Task: estimate the r2SCAN meta-GGA result for Zr2ON2 in C2/m.
Answer: computed band gap 2.2 eV

Task: estimate the HSE06 hybrid DFT result for defect chalcopyrite HgIn₂Te₄.
Answer: computed band gap 1.3 eV
In the lab, it shows a band gap of 0.86 eV.

Task: estimate the GGA-PBEsol result for Heusler InPd₂Zr.
Answer: computed band gap 0.0 eV
Experimentally, it has a band gap of 0 eV (Heusler, a metal, no gap).

Task: estimate the optB86b-vdW result for trigonal Bi₄GeTe₇ in P-3m1.
Answer: computed band gap 0.4 eV
In experiments on it, the band gap is 0.17 eV (layered, alternating Bi2Te3 quintuple and GeBi2Te4 septuple layers, PbBi4Te7 type, single crystal, 23 K, ARPES).

Q: What does HSE06 hybrid DFT give for monoclinic CaNbO₄ in P2₁/c?
A: The computed band gap is 3.9 eV.

Q: What does HSE06 hybrid DFT give for trigonal Al₁₅Ge₁₆O₄₈W in P312?
A: The computed band gap is 1.7 eV.

Q: What does r2SCAN+U give for monoclinic Ga₄O₉V₂ in C2/m?
A: The computed band gap is 1.7 eV.

Q: What does G0W0 with spin-orbit coupling give for monoclinic Ca₃Ga₂P₄ in C2/c?
A: The computed band gap is 2.0 eV.

Task: estimate the HSE06+D3 result for chalcopyrite-type CuN₂P.
Answer: computed band gap 3.3 eV

Task: estimate the evGW0 result for tetragonal Cd₂Hg₂MgTe₅ in I-4m2.
Answer: computed band gap 1.2 eV

Task: estimate the r2SCAN meta-GGA result for Cd2ZnTe3 in Imm2.
Answer: computed band gap 1.3 eV

Q: What does HSE06 hybrid DFT give for Cu2InGaS4 in I-42m?
A: The computed band gap is 1.5 eV.

Q: What does an optimally tuned hybrid with spin-orbit coupling give for MgGa2SiAs4 in I-42m?
A: The computed band gap is 1.6 eV.

Task: estimate the revTPSS result for hexagonal B₃Ni₇ in P6₃mc.
Answer: computed band gap 0.0 eV

Q: What does HSE06 hybrid DFT give for tetragonal CuGa₂SbTe₂ in I-4m2?
A: The computed band gap is 0.6 eV.

Task: estimate the HSE06 hybrid DFT result for 3R β-CCuNS.
Answer: computed band gap 3.4 eV
When it is measured, the optical gap is 3.6 eV (β, p-type, absorption edge at 345 nm, diffuse reflectance).

Task: estimate the r2SCAN+rVV10 result for tetragonal NiS₃Th₄ in I4/mmm.
Answer: computed band gap 0.0 eV

Q: What does HSE06 hybrid DFT give for cubic In₅O₁₂Sc₃ in Ia-3d?
A: The computed band gap is 3.3 eV.

Q: What does HSE06 hybrid DFT give for trigonal INiO₆Pb in P312?
A: The computed band gap is 1.9 eV.

Task: estimate the HSE06+D3 result for wurtzite HgSe in P63mc.
Answer: computed band gap 0.0 eV
When HgSe (F-43m) is measured, the band gap is 0.0 eV (zero-gap material).

Task: estimate the G0W0 with spin-orbit coupling result for MgHgTe2 in I-42d.
Answer: computed band gap 1.7 eV

Task: estimate the DD-RSH-CAM with spin-orbit coupling result for AgMg2InS4 in Cm.
Answer: computed band gap 2.5 eV

Task: estimate the r2SCAN meta-GGA result for orthorhombic O₆₀PbTi₂₄Zn₁₁ in Imm2.
Answer: computed band gap 2.8 eV

Task: estimate the r2SCAN meta-GGA result for orthorhombic Ba₂CuO₃ in Immm.
Answer: computed band gap 0.9 eV